Formula  Symmetry  Case  Theory  V/N [Å³/atom]  expt.
Bi19Sb5Se36  Pm, No. 6  no spin  r2SCAN+rVV10  29  -
Zn3TeO4F4  P2/m, No. 10  -  r2SCAN+rVV10  11  -
CoW31N48  Cm  -  r²SCAN  11  -
Cu2IrO3  C2/m  -  r²SCAN  12  -
KNi2O4  P21/m  -  r2SCAN+U  12  -
Sr2CdWO6  P21/c  -  r2SCAN+rVV10  14  -
Cu2AgLiI4  I-42m, No. 121  -  r²SCAN  30  -
Cd4Pt  Im-3m, No. 229  no spin  r²SCAN  24  -
ReSrO4  Ama2, No. 40  -  r²SCAN  14  -
Nb3Ge2N2  P-6m2, No. 187  -  r²SCAN  14  -
MgAg3Na2Te4  P-3m1, No. 164  -  r²SCAN  28  -
silver indium telluride  I-42d, No. 122  -  r²SCAN  34  volume = 33.02 Å³/atom (diffraction)